Simulation summary

Q: What does SevenNet-0 (machine-learned potential) give for KIrSe2 (P-3m1)?
A: The bulk modulus is 53 GPa.

Task: estimate the r²SCAN result for Sr3LaRuZnO8 (Amm2, #38) (-1.6% biaxial strain in the (100) plane).
Answer: longest distance from O to its first shell of neighbours 2.351 Å and strain normal to the (100) plane 1.483 %

Task: estimate the PBEsol+D3 result for TlMgSbBr6 (P312, #149) (at 1 GPa).
Answer: calculated smallest direct gap 2.649 eV

Q: What does HSE06+BSE give for LuZnF5 (C2/c, #15) (remark: doubtful)?
A: The binding energy of the lowest direct exciton is 2.753 eV, the energy of the lowest bright exciton is 5.256 eV and the refractive index at 589 nm with excitons is 1.512.

Q: What does HSE give for Hf2NiSi2 (C2/m, #12) (+2.4% biaxial strain in the (001) plane)?
A: The density of states within about 0.2 eV of the Fermi level is 0.311 states/eV per atom, the energy relative to the unstrained cell is 14.45 meV/atom and the mean in-plane stress, positive in tension is 6.425 GPa.

Task: estimate the GW (G0W0@HSE06) result for ordered Mg0.5Zn0.5S0.75Se0.25 (R-3m, #166).
Answer: calculated band gap 1.40 eV

Q: What does HSE give for CrTeBr (C2/m, #12) (remark: doubtful: it includes the strain energy of another functional's geometry)?
A: The energy of formation is -0.80 eV/atom.

Q: What does WC give for Sr6In2O (Fm-3m, #225) (+1% uniaxial strain along [111])?
A: The calculated band gap is 0.00 eV.

Q: What does r²SCAN give for Nb3ZrSi2Sn2 (P-6m2, #187)?
A: The energy of formation is -0.35 eV/atom.

Q: What does MACE-MPA-0 (machine-learned potential) give for ScHfIrCo (F-43m)?
A: The volume is 16.5 Å³/atom.

Q: What does r²SCAN+D3(BJ) give for GaAlSe3 (Cmc2_1, #36)?
A: The calculated smallest direct gap is 2.289 eV.

Q: What does HSE give for BaFeSO6 (P312, #149)?
A: The volume is 12.4 Å³/atom.

Q: What does HSE give for Lu3Cu3SeS5 (P31m, #157) (+1.5% shear strain between [1-100] and [11-20])?
A: The mean distance to the nearest neighbour is 2.410 Å, the shortest distance from S to its first shell of neighbours is 2.301 Å and the longest distance from S to its first shell of neighbours is 2.367 Å.

Task: estimate the HSE result for TiAgAl (P6_3/mmc, #194).
Answer: volume 16.5 Å³/atom

Q: What does PET-OMat-S (machine-learned potential) give for Co4Pd (I4/mmm) (-0.75% biaxial strain in the (100) plane)?
A: The energy relative to the unstrained cell is 1.357 meV/atom and the mean in-plane stress, positive in tension is -2.473 GPa.

Task: estimate the PET-OMat-S (machine-learned potential) result for Hf5MnRh4 (P4/mmm, #123) (remark: without LO-TO splitting).
Answer: top optical phonon 233 cm-1

Q: What does AM05 give for VW3 (Immm, #71) (-2.4% biaxial strain in the (010) plane)?
A: The density of states within about 0.2 eV of the Fermi level is 0.410 states/eV per atom and the mean Fermi velocity is 7.162 10⁵ m/s.

Q: What does HSE06+BSE give for N (Immm, #71) (at 4.5 GPa)?
A: The median energy of the optical transitions is 12.90 eV.

Task: estimate the AM05+SOC result for Zr3Ga (Pm-3m).
Answer: density of states within about 0.2 eV of the Fermi level 0.728 states/eV per atom

Task: estimate the r²SCAN result for GaBN2 (P-4m2) (+2% uniaxial strain along [110]) (remark: doubtful: the result may have an error that comes from the set-up or the analysis).
Answer: hole mass (harmonic mean over directions) 0.542 m_e

Q: What does rev-vdW-DF2 give for MoO3-II (P2_1/m, #11)?
A: The median energy of the optical transitions is 5.191 eV.

Task: estimate the MACE-MPA-0 (machine-learned potential) result for Ir4PdNi (Amm2, #38).
Answer: shear modulus (Hill average) 103.9 GPa, Young's modulus (Hill average) 277.0 GPa, Poisson's ratio (Hill average) 0.333, longitudinal speed of sound in a polycrystal 4.751 km/s, transverse speed of sound in a polycrystal 2.380 km/s and elastic Debye temperature 329.1 K

Task: estimate the GGA-PBEsol result for K6Fe2O5 (Cm, #8) (-0.8% uniaxial strain along [001]).
Answer: calculated band gap 1.37 eV

Q: What does MACE-MPA-0 (machine-learned potential) give for Y3PdAg2 (P4/mmm)?
A: The elastic constant C44 is 30.59 GPa, the Poisson's ratio (Hill average) is 0.308, the longitudinal speed of sound in a polycrystal is 3.935 km/s, the transverse speed of sound in a polycrystal is 2.072 km/s and the elastic Debye temperature is 240.7 K.

Q: What does vdW-DF-cx give for InAlSe3 (Cmc21) (-1.5% biaxial strain in the (010) plane)?
A: The calculated band gap is 1.37 eV.

Task: estimate the HSE result for LaKF4 (P4/mmm, #123) (on the lattice of LaAgF4).
Answer: calculated band gap 9.29 eV

Task: estimate the HSEsol result for Ba2AuCuBi2 (P-6m2, #187) (at 6 GPa).
Answer: calculated band gap 0.00 eV

Task: estimate the LDA result for BaAg2TlSe4 (I-42m, #121).
Answer: density of states within about 0.2 eV of the Fermi level 0.265 states/eV per atom

Task: estimate the vdW-DF3-opt2 result for B19 MoRh (Pmma, #51) (+1% biaxial strain in the (100) plane).
Answer: density of states within about 0.2 eV of the Fermi level 0.839 states/eV per atom and mean Fermi velocity 4.801 10⁵ m/s

Q: What does GGA-PBEsol give for In2Ga2BAs5 (Cm, #8) (-2% uniaxial strain along [100])?
A: The energy relative to the unstrained cell is 3.556 meV/atom and the uniaxial stress, positive in tension is -2.487 GPa.

Task: estimate the r²SCAN result for BaTi2O5 (Pnma, #62) (-0.75% biaxial strain in the (100) plane).
Answer: calculated band gap 3.29 eV
In experiments on unstrained BaTi2O5 (C2), the band gap is 3.4 eV (single crystal, optical absorption edge).

Task: estimate the GGA-PBEsol result for Pb3S2Te (C2/m, #12) (C2/m order) (remark: doubtful: the gap is so narrow that the bands may be inverted).
Answer: hole mass (harmonic mean over directions) 0.110 m_e